| Formula | Symmetry | Case | Functional | Mean atomic volume [Å³/atom] | measured |
|---|---|---|---|---|---|
| PtCo$_4$Pd | P3m1 | - | MACE-MPA-0 (machine-learned potential) | 12.8 | - |
| Rh | Cmcm | - | PET-OMat-S (machine-learned potential) | 14.2 | Rh (Fm-3m): volume 13.75 Å³/atom (diffraction) |
| Sn$_3$Pb$_3$STe$_5$ | Cm | - | DFT (PBEsol) | 30.9 | - |
| Ba$_2$LaTaO$_6$ | R$\bar{3}$ | at p = 6 GPa | PET-OMat-S (machine-learned potential) | 15.8 | - |
| Mg$_2$CdZnTe$_4$ | C2 | - | DFT (PBEsol) | 32.2 | - |
| Sn$_3$As$_2$Se$_3$Te$_3$ | C2/m | - | MACE-MPA-0 (machine-learned potential) | 28.2 | - |
| Mo$_4$Re | I4/m | - | PET-OMat-S (machine-learned potential) | 15.6 | - |
| MgAl$_2$SnO$_6$ | P$\bar{3}$m1 | at p = 3 GPa | r2SCAN+D3(BJ) | 10.6 | - |
| CoFe$_4$Ni$_3$ | C2 | - | r2SCAN meta-GGA | 11.3 | - |
| Cr$_3$NiN | P$\bar{4}$m2 | - | DFT (PBEsol) | 10.3 | - |
| NiCo$_2$Sn$_2$ | Pmma | - | DFT (PBEsol) | 14.6 | - |
| CaPr2Sc2O7 | I4/mmm | - | DFT (PBEsol) | 13.5 | - |
| Al$_5$N$_3$PAs | Imm2 | -0.5% (010) biaxial strain | PET-OMat-S (machine-learned potential) | 14.3 | - |
| Rh$_4$AuMg$_3$ | P4/mmm | - | DFT (PBEsol) | 14.8 | - |
| h-BN | P6$_3$/mmc | uniaxially strained by +1% along [1$\bar{1}$00] | r2SCAN+rVV10 | 8.9 | unstrained BN (P63/mmc): volume 9.04 Å³/atom (diffraction) |
| wurtzstannite Cu$_2$ZnSnS$_4$ | - | - | PET-OMat-S+D3(BJ) (machine-learned potential) | 19.5 | Cu2ZnSnS4 (I-4): volume 20.02 Å³/atom (293 K, diffraction) |
| InAl5AsSb5 | P3m1 | - | revPBE0 | 29.4 | - |
| Zn6SSeTe4 | No. 156 | - | MACE-MPA-0 (machine-learned potential) | 27.3 | - |
| Pb$_3$SeTe$_2$ | I4/mmm | - | PET-OMAD-S (machine-learned potential) | 31.9 | - |
| Sc$_3$Hf$_2$TaRu$_6$ | Cmmm | - | r2SCAN+rVV10 | 16.2 | - |
| Cd3Hg4STe6 | R3m | - | PET-OMAD-S (machine-learned potential) | 33.0 | - |
| Fe$_9$Al$_2$Zn | P$\bar{3}$m1 | - | PET-OMat-S (machine-learned potential) | 12.2 | - |
| TaIrCo4 | F-43m | -0.75% biaxial strain in the (001) plane | MACE-MPA-0 (machine-learned potential) | 12.4 | - |
| TiTa$_2$VC$_3$ | R3m | - | r2SCAN meta-GGA | 11.6 | - |
| M-Nb$_2$O$_5$ | I4/mmm | - | PET-OMat-S (machine-learned potential) | 14.9 | volume 14.29 Å³/atom (diffraction) |
| VAu$_2$ | Cmcm | +3.6% (010) biaxial strain | r2SCAN meta-GGA | 17.5 | unstrained VAu2 (Cmcm): volume 15.93 Å³/atom (diffraction) |
| Cd3Mg2Te5 | R3m | - | DFT (PBEsol) | 33.9 | - |
| Ti6MnSb2 | P-62m | - | PET-OMat-S (machine-learned potential) | 17.5 | - |
| AgC$_4$N$_3$ | Ima2 | +1.6% (010) biaxial strain | r2SCAN+D3(BJ) | 14.9 | - |
| Cr$_2$Ir | C2/m | - | DFT (PBEsol) | 12.2 | - |
| Y$_4$As$_3$ | R$\bar{3}$m | at p = 4 GPa | PET-OMat-S (machine-learned potential) | 25.2 | - |
| Mg4Zn3O7 | R3m | -3% biaxial strain in the (11-20) plane | r2SCAN meta-GGA | 9.1 | - |